formula; symmetry; case; method; remark; result; measured
Cu2 Se2 Tl1 (100) surface; I4/mmm, no. 139; slab thickness = 5.7 Å; r²SCAN+SOC; doubtful: it includes the strain energy of another functional's geometry; γ_surf 0.37 J m⁻²; -
ordered Hf₀.₅Zr₀.₅; P-6m2, no. 187; neutral Hf monovacancy, supercell size: 36 atoms, chemical potential limit: Hf-rich; DFT (PBE); -; E_f 2.22 eV; -
TaNb2N3; R32; -; DFT (PBE); -; "GH 222.3 GPa; Young's modulus (Voigt–Reuss–Hill average) 541.9 GPa; TaN–NbN mixing energy (P-6m2 endmembers as reference) -3.007 meV atom⁻¹"; -
Ge3Si; P3m1; -; DFT (PBEsol); -; "unit cell dimension a 3.963 angstrom; c-axis length 13.03 angstrom"; -
Cl8 Cu1 Mg3; P2/m, no. 10; free-standing 2D crystal, layer number N = 1; PBE+D3(BJ); -; "DOS within ~0.2 eV of EF 0.398 states/eV per atom; spin polarization around the Fermi energy -99.04 %; largest atomic spin magnetic moment 0.527 Bohr magnetons"; -
ordered Si₀.₅Ge₀.₅ (11-20) surface; P3m1, no. 156; hydrogen-terminated film, 5.9 Å thick; hybrid DFT (HSE06); -; computed E_gap 2.19 eV; Si0.5Ge0.5 (alloy, amorphous): optical gap = 1.45 eV (film, hydrogenated a-Si,Ge:H, about 50 at.% Ge, glow discharge, Tauc plot)
BaScGeSi; -; (010) film, about 8 Å thick (on the ordered crystal's own axes), with Pb for the outermost Ge; PW91; -; vacuum work function 3.07 eV; -
fcc Th; -; -; PET-MAD-S 1.6 (machine-learned potential); -; volume 30.7 A^3/atom; volume = 32.86 Å³/atom (diffraction)
ordered In₀.₈Al₀.₂P₀.₆Sb₀.₄; R3m, no. 160; -; DFT (PBEsol); -; volume 27.8 A^3/atom; -
ordered W₀.₅Mo₀.₅O₃; Pm, no. 6; free-standing 2D crystal, layer number N = 1; HSE06@PBE; -; computed minimum direct band gap 3.708 eV; -
MnGa4; Im-3m; neutral C interstitial, 30-atom cell, Ga-rich; MACE-MPA-0 (machine-learned potential); -; E_f 2.53 eV; -
Bi1 Se1 Th1 (101) surface; P4/nmm, no. 129; slab thickness = 11.6 Å; DFT (r2SCAN); -; γ_surf 0.47 J m⁻²; -